crystal, space group, system, measured, functional, remark, result
Zr2GeSiO8, I-4, -, -, rigid-ion Morse (force field), -, volume 10.2 Å³ per atom
CuGaSSe, I2_12_12_1, -, -, DFT (PBE), -, formation energy -0.53 eV per atom
L10 PtZn, -, ε_biax = +0.5% in the (001) plane, -, DFT (PBE), -, "density of states within about 0.2 eV of the Fermi level 0.214 states/eV per atom; mean Fermi velocity 11.15 10⁵ m/s; energy relative to the unstrained cell 0.128 meV/atom; mean in-plane stress, positive in tension 0.730 GPa"
ReSSe, P-6m2, -, -, rSCAN, -, density of states within about 0.2 eV of the Fermi level 0.808 states/eV per atom
SnMoS2Se2, P2/m, -, -, rev-vdW-DF2, -, density of states within about 0.2 eV of the Fermi level 0.574 states/eV per atom
VWN2, P-6m2, -, -, DFT-LDA, -, density of states within about 0.4 eV of the Fermi level 0.359 states/eV per atom
CoCuGeSi, Pmc21, -, -, DFT (PBEsol), -, longest distance from Ge to its first shell of neighbours 2.725 Å
TiO2, P4_2/nmc, -, TiO2 (phase not stated): band gap = 3.1 eV (approximate), WC, -, theoretical band gap 2.48 eV
AgMgHBr2, Pmmm, -, -, MACE-MPA-0 (machine-learned potential), -, lowest optical phonon at the zone centre (negative if imaginary) -39.28 cm⁻¹
Cr3O, P-31c, [0001] axis strained uniaxially by +1.2%, -, DFT (PBEsol), doubtful, "uniaxial stress, positive in tension 2.107 GPa"
LiCu, Pm-3m, in the LiAu lattice, -, DFT (PBE), -, density of states within about 0.2 eV of the Fermi level 0.302 states/eV per atom; mean Fermi velocity 8.392 10⁵ m/s
Zr3TiPt4Si4, Pm, ε_biax = -1% in the (001) plane, -, r2SCAN meta-GGA, -, lattice constant a 6.502 Å; lattice constant b 3.843 Å; lattice constant c 7.568 Å; density 10.66 g/cm³; mean distance to the nearest neighbour 2.539 Å; shortest distance from Pt to its first shell of neighbours 2.427 Å
tetragonal SrZrO3, I4/mcm, -, SrZrO3 (Pnma): volume = 13.79 Å³/atom (diffraction), PET-OMat-S (machine-learned potential), -, volume 14.2 Å³ per atom
scheelite-type SmAsO4, -, -, -, r2SCAN meta-GGA, -, magnetic moment 0.83 μB per atom
rutile GeO2, -, [001] axis strained uniaxially by +1%, "unstrained GeO2 (rutile, P42/mnm): band gap = 4.68 eV", HSE06@PBE, -, theoretical band gap 3.35 eV
cubic CaRuO3, Pm-3m, -, "CaRuO3 (Pnma): band gap = 0 eV (a metal, no gap)", DFT (PBEsol), -, theoretical band gap 0.00 eV
ScGa2In3N6, C2/m, [001] axis strained uniaxially by +1%, -, r2SCAN meta-GGA, -, electron effective mass 0.15 electron masses
BaFeO3, Pm-3m, +1.5% shear strain between [001] and [110], "unstrained BaFeO3 (cubic perovskite, Pm-3m): saturation moment per atom = 0.7 μB (powder, in a saturating field, magnetisation)", DFT (PBE), -, magnetic moment 0.72 μB per atom
CoRhAl2, P4/mmm, -, -, DFT (PBE), -, volume 12.7 Å³ per atom
Ge2As2Te5, P-3m1, +2% uniaxial strain along [11-20], -, PBE0@PBE, "doubtful: the step to a band edge, which was taken from another method's bands, may not hold here", theoretical smallest direct gap 1.059 eV
ordered AlAs0.5Sb0.5, P3m1, -, -, GW (G₀W₀@PBE), -, theoretical band gap 0.73 eV
SrSi6N8, Imm2, -1.5% uniaxial strain along [001], -, DFT (PBEsol), -, electron effective mass 1.79 electron masses
In2PI, R3m, 0.5 GPa, -, PBE+D3(BJ), -, lattice constant a 4.178 Å; lattice constant c 25.98 Å; density 4.915 g/cm³; mean distance to the nearest neighbour 2.769 Å; shortest distance from I to its first shell of neighbours 3.070 Å; longest distance from I to its first shell of neighbours 3.070 Å
zinc-blende AlP, F-43m, -, -, DFT-LDA, -, hole mass (harmonic mean over directions) 0.332 m_e